Computed values

| Crystal | Space group | System | experiment | Theory | Remark | E_f [eV/atom] |
|---|---|---|---|---|---|---|
| orthorhombic CrV3O8 | Immm | - | - | LDA | doubtful: it includes the strain energy of another functional's geometry | -2.79 |
| GeV3C3Sn | P3m1 | - | - | PET-OMat-S (machine-learned potential) | doubtful: it includes the strain energy of another functional's geometry | 0.25 |
| trigonal Zn2MgO3 | P3m1 | P3m1-ordered, unlike-pair fraction 17% | - | AM05 | doubtful: it includes the strain energy of another functional's geometry | -1.81 |
| La3ScO6 | Pm | - | - | SevenNet-l3i5 (machine-learned potential) | - | -3.45 |
| MnP | P63/mmc | - | MnP (Pnma): formation enthalpy -27 kcal/mol (298 K) | LAK | doubtful: it includes the strain energy of another functional's geometry | -0.30 |
| monoclinic SnSiO4 | P2_1 | - | - | LAK | doubtful: it includes the strain energy of another functional's geometry | -2.32 |
| trigonal ScLaO3 | P3m1 | - | - | rSCAN | doubtful: it includes the strain energy of another functional's geometry | -3.66 |
| trigonal ZnCd5S5Se | P31m | - | - | PBEsol+D3(BJ) | doubtful: it includes the strain energy of another functional's geometry | -0.65 |
| BaMnSb2 | I4/mmm | - | - | PBE | not the ground state | -0.47 |
| trigonal Cu2LiNaTe2 | P-3m1 | - | - | PET-OMAD-S (machine-learned potential) | - | -0.48 |
| orthorhombic SnGeO2 | Aem2 | - | - | LDA | doubtful: it includes the strain energy of another functional's geometry | -1.31 |
| tetragonal Zn2PbPAs | P4mm | - | - | LDA | doubtful: it includes the strain energy of another functional's geometry | 0.06 |
| hexagonal MoSiC2 | P6_3mc | - | - | PBE | - | 0.27 |
| monoclinic NbLaMg2O6 | C2/m | - | - | MACE-MPA-0 (machine-learned potential) | - | -2.89 |
| monoclinic MoPb2O5 | C2/m | - | formation enthalpy -1274 kJ/mol (298.15 K, solution calorimetry) | PBE | - | -1.67 |
| orthorhombic Pb4SSe3 | Pmmm | - | - | PET-OMAD-S (machine-learned potential) | - | -0.53 |
| hexagonal InBe2N2Cl | P-6m2 | - | - | SevenNet-l3i5+D3(BJ) (machine-learned potential) | - | -0.50 |
| triclinic CrAgNa2O3 | P-1 | - | - | PBE+U | - | -1.52 |
| trigonal BiAsS2 | P3m1 | - | - | PET-OMAD-S (machine-learned potential) | doubtful: it includes the strain energy of another functional's geometry | -0.16 |
| HfCoPdSi2 | Cmme | - | - | LDA | doubtful: it includes the strain energy of another functional's geometry | -0.78 |
| trigonal Ga2SnLi2As | P3m1 | - | - | PBEsol | - | -0.28 |
| orthorhombic NiIr3Si8 | Pmmm | - | - | r2SCAN | doubtful: it includes the strain energy of another functional's geometry | -0.50 |
| AgCuIn4 | I422 | - | - | PET-MAD-S 1.6 (machine-learned potential) | - | -0.01 |
| monoclinic Ge3TiO8 | C2/m | - | - | TPSS | doubtful: it includes the strain energy of another functional's geometry | -2.05 |
| tetragonal CdPbCl4 | P4/mmm | - | - | PET-MAD-S 1.6 (machine-learned potential) | - | -1.26 |
| PbB2GeO6 | R-3 | - | - | r2SCAN | doubtful: it includes the strain energy of another functional's geometry | -2.15 |
| CaSn | Cmcm | - | formation enthalpy -38 kcal/mol (298 K) | revTPSS | doubtful: it includes the strain energy of another functional's geometry | -0.74 |
| monoclinic Zn4S3Te | Cm | - | - | PBE+D3(BJ) | doubtful: it includes the strain energy of another functional's geometry | -0.68 |
| Al4AsPO3 | P-6m2 | - | - | MACE-MPA-0 (machine-learned potential) | - | -1.15 |
| trigonal Bi6TeSe5 | P3m1 | - | - | PBE+D3 | - | -0.27 |
| hexagonal CoSc2SiN4 | P-6m2 | - | - | PBE | - | -0.70 |
| trigonal BiAsTe2 | P3m1 | - | - | PBE+D3(BJ) | - | -0.09 |